Simulation summary

Q: What does r2SCAN+U give for Tb3Fe5O12 (Ia-3d)?
A: The volume per atom is 12 Å^3/atom.
Experiment gives it a volume of 12.02 Å³/atom (diffraction).

Q: What does HSE06+D3 give for Ca12Al14O33 (No. 82) (remark: without LO-TO splitting)?
A: The maximum zone-center phonon frequency (no LO-TO splitting) is 954 1/cm.

Q: What does r2SCAN0 give for green phase BaTm2CuO5 (remark: 4f moments left out)?
A: The spin contribution to the Cu magnetic moment is 0.75 Bohr magnetons.

Q: What does BLYP give for BiTeI (No. 156) (remark: it relaxed far from the starting structure)?
A: The highest phonon frequency as q → 0 including the nonanalytic term is 136 1/cm.

Task: estimate the r2SCAN+D4 result for wolframite InNbO4.
Answer: C33 297 GPa, C44 70.1 GPa and C66 62.4 GPa

Task: estimate the revTPSS result for MgO.
Answer: C33 296 GPa, C44 146 GPa and C66 146 GPa
In experiments on MgO (Fm-3m), the C44 is 148 GPa (periclase, single crystal, 298 K).

Task: estimate the PBE+D3 result for GaSb (remark: without LO-TO splitting).
Answer: maximum zone-center phonon frequency (no LO-TO splitting) 221 1/cm
As measured, GaSb (F-43m) has a highest zone-centre phonon of 225.6 cm⁻¹ (zinc blende, Raman scattering).

Q: What does r²SCAN give for hcp Ho (No. 194)?
A: The C33 is 88.1 GPa and the C44 is 29.5 GPa.
In experiments on Ho (P63/mmc), the C33 is 79.6 GPa (single crystal) and the C44 is 25.9 GPa (hexagonal, single crystal, 298 K).

Task: estimate the DFT-LDA result for hexagonal GaS.
Answer: shear modulus (isotropic average) 22.6 GPa, effective isotropic Young modulus Y 56.1 GPa, Poisson's ratio of a randomly oriented polycrystal 0.243, C11 123 GPa, C12 32.5 GPa and C13 10.6 GPa
When it is measured, the C11 is 157 GPa (β, single crystal, Brillouin scattering), the C12 is 33.2 GPa (β, single crystal, Brillouin scattering) and the C13 is 15 GPa (β, single crystal, Brillouin scattering).

Task: estimate the r²SCAN result for Sn2P2S6 (No. 7).
Answer: ΔH_f -0.4 eV atom⁻¹

Task: estimate the revPBE result for L12 YPt3.
Answer: ΔH_f -1.0 eV atom⁻¹
Experiment gives it a formation enthalpy of -347.6 kJ/mol (direct synthesis calorimetry).

Task: estimate the r2SCAN0 result for KPb2Cl5 (No. 14) (remark: it relaxed far from the starting structure).
Answer: volume per atom 28 Å^3/atom
As measured, it has a volume of 27.44 Å³/atom (diffraction).

Task: estimate the revPBE result for CdCr2S4 thiospinel.
Answer: unit-cell parameter a 10.398 Å
When it is measured, a = 10.243 Å (spinel).

Task: estimate the PBE+D3 result for rutile SnO2 (No. 136).
Answer: static dielectric constant 13
Experiment gives it a static permittivity of 14 (cassiterite, natural mineral, dielectric-liquid separation method).

Task: estimate the vdW-DF-cx result for CsYTe3O8 (R-3).
Answer: unit-cell parameter a 7.298 Å and c 28.860 Å
In the lab, it shows a = 7.377, c = 28.933 Å (298 K, diffraction).

Q: What does revPBE give for B2 NiAl?
A: The unit-cell parameter a is 2.910 Å.
Experimentally, it has a = 2.887 Å (B2).

Q: What does r2SCAN-L give for Fe2P-type Ni2P?
A: The total magnetic moment per atom is 0.0 Bohr magnetons per atom.

Q: What does revPBE give for monoclinic ZnAs2?
A: The ΔH_f is -0.1 eV atom⁻¹.
As measured, it has a formation enthalpy of -7.6 kcal/mol (298 K).

Q: What does optB86b-vdW give for Mg7Si4O14(OH)2 (No. 5)?
A: The volume per atom is 9 Å^3/atom.
Experiment gives Mg7Si4O14(OH)2 (Pmma) a volume of 9.28 Å³/atom (diffraction).

Task: estimate the vdW-DF-cx result for P-phase NaNbO3 (Pbcm).
Answer: ΔH_f -2.6 eV atom⁻¹
Measurements on it find a formation enthalpy of -1315.9 kJ/mol (298 K).

Q: What does GGA-PBE give for Na2ZnGe2Se6 (No. 140)?
A: The unit-cell parameter a is 7.975 Å and the c is 19.050 Å.
In experiments on it, a = 7.757, c = 18.734 Å (293 K, diffraction).

Task: estimate the optB88-vdW result for C40 VSi2 (No. 181).
Answer: ΔH_f -0.3 eV atom⁻¹
Experiment gives it a formation enthalpy of -112 kJ/mol (give or take 0.021, by high-temperature calorimetry).

Q: What does r2SCAN+D3 give for wurtzite ZnO (P63mc) (remark: without LO-TO splitting)?
A: The maximum zone-center phonon frequency (no LO-TO splitting) is 550 1/cm.
In the lab, it shows a highest zone-centre phonon of 551.7 cm⁻¹ (single crystal, 10 K, inelastic neutron scattering).

Q: What does r2SCAN+rVV10 give for Fe2P-type Pt2Ge (No. 189)?
A: The unit-cell parameter a is 6.704 Å and the c is 3.535 Å.
As measured, it has a = 6.67, c = 3.52 Å (C22).